Computed values

## γ-CuBr
PET-OMAD-S (machine-learned potential) results
longitudinal speed of sound in a polycrystal: 3.525 km/s
transverse speed of sound in a polycrystal: 1.365 km/s
elastic Debye temperature: 164.9 K
observed: longitudinal speed of sound 3.33 km/s (single crystal, low temperature, resonant Brillouin scattering), Debye temperature 207 K (300 K)

## ZnSe, at 1 GPa
PET-OMAD-S (machine-learned potential) results
longitudinal speed of sound in a polycrystal: 4.370 km/s
transverse speed of sound in a polycrystal: 2.258 km/s
elastic Debye temperature: 268.5 K
observed: ZnSe (F-43m) at ambient pressure: longitudinal speed of sound 4.27 km/s (298 K), transverse speed of sound 2.46 km/s; ZnSe (zincblende, F-43m) at ambient pressure: Debye temperature 271 K (calorimetric, low-temperature limit)

## VWC in Pmn21, orthorhombic
r²SCAN results
longitudinal speed of sound in a polycrystal: 6.648 km/s
transverse speed of sound in a polycrystal: 3.726 km/s
elastic Debye temperature: 545.5 K

## tetragonal PbTiO3 in P4mm, +1% biaxial strain in the (001) plane
GGA-PBEsol results
longitudinal speed of sound in a polycrystal: 4.377 km/s
transverse speed of sound in a polycrystal: 2.485 km/s
elastic Debye temperature: 353.6 K
observed: unstrained PbTiO3 (P4mm): Debye temperature 337 K (polycrystal, calorimetric, specific heat)

## double perovskite Cs2AgInBr6 in Fm-3m
GGA-PBEsol results
longitudinal speed of sound in a polycrystal: 2.963 km/s
transverse speed of sound in a polycrystal: 1.488 km/s
elastic Debye temperature: 155.7 K

## B2 HfRu
PET-OMAD-S (machine-learned potential) results
longitudinal speed of sound in a polycrystal: 4.823 km/s
transverse speed of sound in a polycrystal: 2.643 km/s
elastic Debye temperature: 344.6 K

## SrCaFe4As4 in Cmmm, orthorhombic
LDA results
longitudinal speed of sound in a polycrystal: 5.099 km/s
transverse speed of sound in a polycrystal: 2.972 km/s
elastic Debye temperature: 389.3 K

## AgAl3 in Pm-3m, cubic
PET-OMAD-S (machine-learned potential) results
longitudinal speed of sound in a polycrystal: 5.309 km/s
transverse speed of sound in a polycrystal: 2.630 km/s
elastic Debye temperature: 346.3 K

## rock-salt AgCl
GGA-PBEsol results
longitudinal speed of sound in a polycrystal: 3.385 km/s
transverse speed of sound in a polycrystal: 1.149 km/s
elastic Debye temperature: 142.9 K
observed: longitudinal speed of sound 3.114 km/s (rock salt, 295 K, Hill average of single-crystal elastic constants, ultrasonic pulse), transverse speed of sound 1.194 km/s (rock salt, 293 K, Hill average of single-crystal constants, ultrasonic pulse), Debye temperature 183 K (298 K, calorimetric, fitted to room-temperature data)

## Ag in Fm-3m, at 9 GPa
PET-OMAD-S (machine-learned potential) results
longitudinal speed of sound in a polycrystal: 4.442 km/s
transverse speed of sound in a polycrystal: 2.120 km/s
elastic Debye temperature: 284.6 K
observed: Ag (Fm-3m) at ambient pressure: longitudinal speed of sound 3704 m/s (isotropic, derived from tabulated elastic moduli), transverse speed of sound 1610 m/s (298 K); Ag (fcc, Fm-3m) at ambient pressure: Debye temperature 212 K (at T near the Debye temperature, x-ray diffraction)

## rock-salt RbI in Fm-3m, cubic
GGA-PBE results
longitudinal speed of sound in a polycrystal: 2.175 km/s
transverse speed of sound in a polycrystal: 1.201 km/s
elastic Debye temperature: 106.3 K
observed: longitudinal speed of sound 2.245 km/s (298 K), transverse speed of sound 1.2 km/s (at 298 K), Debye temperature 107.8 K (NaCl structure, from elastic constants, near 0 K)

## WGeSi in Fdd2, orthorhombic
GGA-PBEsol results
longitudinal speed of sound in a polycrystal: 5.564 km/s
transverse speed of sound in a polycrystal: 3.028 km/s
elastic Debye temperature: 415.9 K

## Sc3AgN in Pm-3m, cubic
PET-MAD-S 1.6 (machine-learned potential) results
longitudinal speed of sound in a polycrystal: 6.474 km/s
transverse speed of sound in a polycrystal: 3.695 km/s
elastic Debye temperature: 476.0 K

## CaNiCl3 in Pm-3m
MACE-MPA-0 (machine-learned potential) results
longitudinal speed of sound in a polycrystal: 4.510 km/s
transverse speed of sound in a polycrystal: 1.734 km/s
elastic Debye temperature: 212.2 K

## rock-salt ZrC in Fm-3m, at 1.5 GPa
PET-OMAD-S (machine-learned potential) results
longitudinal speed of sound in a polycrystal: 7.850 km/s
transverse speed of sound in a polycrystal: 4.568 km/s
elastic Debye temperature: 647.8 K
observed: ZrC (Fm-3m) at ambient pressure: longitudinal speed of sound 8.24 km/s (298 K); ZrC (NaCl type, Fm-3m) at ambient pressure: Debye temperature 617 K (298 K, diffraction, X-ray Debye-Waller factors)

## zinc-blende AlAs in F-43m
GGA-PBEsol results
longitudinal speed of sound in a polycrystal: 5.821 km/s
transverse speed of sound in a polycrystal: 3.271 km/s
elastic Debye temperature: 381.4 K
observed: longitudinal speed of sound 5.7 km/s (approximate, derived from GaAs/AlAs superlattice line frequencies with elastic model, along growth axis, Raman folded acoustic phonons), Debye temperature 417 K (cubic, 300 K)

## rock-salt CaS in Fm-3m, cubic
GGA-PBE results
longitudinal speed of sound in a polycrystal: 6.554 km/s
transverse speed of sound in a polycrystal: 3.932 km/s
elastic Debye temperature: 453.6 K

## L12 Pd3Sn
LDA results
longitudinal speed of sound in a polycrystal: 4.932 km/s
transverse speed of sound in a polycrystal: 2.433 km/s
elastic Debye temperature: 327.8 K

## ordered GaSb0.25P0.75 in P-43m, cubic
GGA-PBEsol results
longitudinal speed of sound in a polycrystal: 5.363 km/s
transverse speed of sound in a polycrystal: 3.117 km/s
elastic Debye temperature: 367.4 K

## TiSi3C4 in P-4m2, -1% biaxial strain in the (001) plane
GGA-PBEsol results
longitudinal speed of sound in a polycrystal: 9.815 km/s
transverse speed of sound in a polycrystal: 5.055 km/s
elastic Debye temperature: 761.7 K

## LuPd3 in Pm-3m, cubic
PET-OMAD-S (machine-learned potential) results
longitudinal speed of sound in a polycrystal: 4.452 km/s
transverse speed of sound in a polycrystal: 2.398 km/s
elastic Debye temperature: 314.4 K

## B4PN3 in P-43m, cubic
PET-OMat-S (machine-learned potential) results
longitudinal speed of sound in a polycrystal: 13.70 km/s
transverse speed of sound in a polycrystal: 8.739 km/s
elastic Debye temperature: 1469 K

## Na5Mg in P-62m
GGA-PBEsol results
longitudinal speed of sound in a polycrystal: 3.766 km/s
transverse speed of sound in a polycrystal: 1.977 km/s
elastic Debye temperature: 206.5 K

## ScAl2N3 in I-4m2, tetragonal, -1.5% uniaxial strain along [110]
GGA-PBEsol results
longitudinal speed of sound in a polycrystal: 9.008 km/s
transverse speed of sound in a polycrystal: 4.508 km/s
elastic Debye temperature: 664.6 K